| compound | symmetry | system | functional | remark | V/N [Å3/atom] | lab value |
|---|---|---|---|---|---|---|
| CdHg$_{2}$Zn$_{2}$S$_{5}$ | R3m | - | LDA | - | 22.1 | - |
| Ag5Cu | P-3m1 | - | r2SCAN | - | 16.4 | - |
| magnesium orthogermanate | Fd$\bar{3}$m | +3.6% strain applied along the [001] axis | rigid-ion Morse (force field) | - | 10.5 | unstrained Mg2GeO4 (Fd-3m): volume = 10.01 Å³/atom (diffraction) |
| Na$_{2}$AgCl$_{3}$ | Immm | (001) in-plane biaxial strain of +1% | HSE06 | - | 22.6 | - |
| Hg4Mg2SeTe5 | Cm | - | SevenNet-l3i5 (machine-learned potential) | - | 35.2 | - |
| LuKO$_{2}$ | R$\bar{3}$m | - | r2SCAN | - | 17.8 | - |
| zinc-blende Si$_{0.5}$Ge$_{0.5}$ | - | +2.25% strain applied along the [110] axis | PBEsol | - | 21.5 | - |
| ordered Zr$_{0.75}$Ti$_{0.25}$S$_{2}$ | R$\bar{3}$m | - | PBEsol | - | 21.7 | - |
| SrIr$_{2}$B$_{2}$ | Fddd | - | PBEsol | - | 15.1 | volume = 15.19 Å³/atom (diffraction) |
| Ta3P5 | Cmcm | +1.5% biaxial strain in the (010) plane | TM | doubtful: this method may have relaxed the cell to another structure than the given one | 17.2 | - |
| HgCd3S3Se | R3m | - | r2SCAN | - | 26.4 | - |
| Ga$_{3}$BP$_{3}$Sb | P3m1 | - | HSE06 | - | 20.0 | - |